[rigid-ion Morse (force field)] SnGeSi2O8 (space group Pm): volume = 9.5 Å³/atom
[SevenNet-l3i5 (machine-learned potential)] PtPdTe4 (space group P21/c), (001) surface, 13.3 Å film: surface energy = 0.14 J/m2
[r2SCAN meta-GGA] TaWO₄ (space group Cmmm, no. 65), (010) surface, 10.6 Å thin film: work function = 4.55 eV
[r2SCAN+D3(BJ)] Sn₃SSe₅ (space group P31m, no. 157), neutral point defect Hᵢ, simulation box of 27 atoms: calculated widest gap near the Fermi level = 0.964 eV, calculated gap between filled and empty levels = 0.000 eV [observed: undoped Sn3SSe5 (alloy, P-3m1): optical gap 1.41 eV (300 K, piezoreflectance)]
[GGA-PBE] Zr₄CAs₄ (space group I4/mmm, no. 139), (100) surface, 4.6 Å thin film: ionization potential = 4.34 eV
[GGA-PBE] MgPtO2 (space group R-3m), Al substituting for Pt, 1 in 7: density of states within about 0.4 eV of the Fermi level = 0.658 states/eV per atom
[GGA-PBE] C15 ZrMo₂ (space group Fd3̄m, no. 227), neutral point defect V_Zr, simulation box of 24 atoms: mean outward shift of the defect site's first shell of neighbours = -0.013 Å, largest shift of a host atom = 0.025 Å
[SCAN] zinc-blende InP, point defect Sn_In, substituted fraction x = 1/16 (remark: doubtful: it includes the strain energy of another functional's geometry): substitution energy = 1.58 eV
[GGA-PBEsol] ThSbSe (space group P4/nmm, no. 129), neutral point defect V_Sb, simulation box of 24 atoms: density of states within about 0.4 eV of the Fermi level = 0.581 states/eV per atom
[SCAN] face-centered cubic Pt: density of states within about 0.4 eV of the Fermi level = 1.462 states/eV per atom
[GGA-PBE] Ti₂CO (space group R3̄m, no. 166), neutral point defect V_C, 28-atom cell, chemical potentials of the pure elements (remark: doubtful: it includes the strain energy of another functional's geometry): formation energy = 2.45 eV
[HSE06 hybrid DFT] gamma-P₃N₅ (space group Imm2, no. 44): calculated band gap = 4.15 eV [observed: P3N5 (amorphous): optical gap 5.1 eV (film, approximate value)]
[GFN1-xTB (tight binding)] Si₅Ge₃Sn₂ (space group R3m, no. 160): bulk modulus = 69 GPa
[GGA-PBEsol] Al₄GeO₈ (space group C2/m, no. 12), neutral point defect V_Al (4-fold site), 26-atom cell, chemical potentials of the pure elements: formation energy = 12.23 eV
[GGA-PBEsol] B₃AlP₂As₂ (space group Cm, no. 8): volume = 14.6 Å³/atom
[DFT-LDA] L12 NiPt3 (space group Pm-3m): density of states within about 0.4 eV of the Fermi level = 1.479 states/eV per atom, spin polarisation near the Fermi level = -23.06 %, largest spin moment on one atom = 0.608 μB
[PET-MAD-S 1.6 (machine-learned potential)] Ti2HfCN2 (space group I4/mmm): volume = 10.6 Å³/atom
[DFT-LDA] bcc Nb, point defect Mn_Nb, 12.5% Mn doping: lattice constant a = 3.188 Å, mean distance from the doped site to its 8 nearest neighbours = 2.761 Å, change in volume per atom = -5.277 %
[r2SCAN meta-GGA] PtCu₃ (space group P2/m, no. 10) (remark: doubtful: it includes the strain energy of another functional's geometry): formation energy = -0.09 eV/atom [observed: PtCu3 (Pm-3m): formation enthalpy -43.2 kJ/mol]
[GGA-PBEsol] Ba₂OS (space group R3̄m, no. 166), (112̄0) surface, 8.3 Å thin film: surface energy = 0.46 J/m2
[GGA-PBEsol] GaAlPSb (space group R3m, no. 160), (112̄0) surface, 4.1 Å thin film: electron affinity = 4.30 eV
[HSE06@PBE] CdMgSSe (space group P3m1, no. 156), (112̄0) surface, 8.3 Å thin film: calculated band gap = 3.26 eV
[PBE+D3] BiSbS₃ (space group Cm, no. 8), free-standing 2D crystal, 3-layer-thick film (remark: doubtful): ionization potential = 6.09 eV
[GGA-PBEsol] MnSb (space group P6₃/mmc, no. 194), (112̄0) surface, 4.0 Å thin film: mean distance to the nearest neighbour = 2.596 Å, distance between the film's outermost nuclei = 2.748 Å, shortest distance between two atoms = 2.596 Å
[PET-OMAD-S+D3(BJ) (machine-learned potential)] WSSe (space group R3m, no. 160), free-standing 2D crystal, 5-layer-thick film: cleavage energy = 0.96 J/m2
[r2SCAN meta-GGA] CsKAg2TiTe4 (space group Pma2): volume = 35.2 Å³/atom
[DFT-LDA] MoGe₂, thin (001)-oriented layer, approximately 12 Å thick, with Al on the outermost Ge sites: density of states within about 0.2 eV of the Fermi level = 0.770 states/eV per atom
[r2SCAN+D4] Sr₂CN₂Cl₂ (space group C2/m, no. 12), (010) surface, 8.5 Å thin film: ionization potential = 5.01 eV
[DFT-LDA] Ta₂AsP, thin (010)-oriented layer, film thickness ca. 8 Å, Miller indices {100} in the underlying tetragonal lattice, Sb substitution at the outermost As positions: mean distance to the nearest neighbour = 2.526 Å, height between the outermost atoms = 7.717 Å, distance from a replaced site to the nearest atom of the rest of the film = 2.899 Å
[GGA-PBEsol] CoV₂O₆ (space group C2/m, no. 12), neutral point defect Fᵢ, 27-atom cell, chemical potentials of the pure elements (remark: doubtful): formation energy = -1.47 eV
[vdW-DF-C09] Co, (0001) film, about 14 Å thick: magnetic moment = 1.59 μB/atom
[GGA-PBE] InAlNSb (space group R3m), (11-20) surface, 5.9 Å film: calculated band gap = 0.00 eV